First-principles data

Ca3Mn2O7 (space group Cmc21, #36) was studied in r2SCAN meta-GGA, where its magnetic moment equals 0.50 μ_B/atom.

CdMg3O4 (space group C2/m, #12) was studied in MACE-MPA-0 (machine-learned potential), where its frequency of the lowest Γ-point optical mode (negative values denote imaginary frequencies) equals 137.6 cm-1.

Within DFT-LDA, diamond-cubic Ge (at 1.5 GPa) is found to have an atomic volume of 21.7 Å3/atom. In the lab, Ge (Fd-3m) at ambient pressure shows a volume of 22.63 Å³/atom (diffraction).

Within PET-MAD-S 1.6 (machine-learned potential), As2GaIn4P3 (space group R3m, #160) (+2.4% biaxial strain in the (0001) plane) is found to have an atomic volume of 26.6 Å3/atom.